Simulation summary

| Compound | Symmetry | Theory | Average volume per atom [Å^3/atom] | observed |
|---|---|---|---|---|
| O2 Sr1 | Immm, no. 71 | SevenNet-0 (machine-learned potential) | 15 | O2 Sr1 (I4/mmm): volume = 13.76 Å³/atom (diffraction) |
| BaCaSr2Cd4 | Pm | r²SCAN | 38 | - |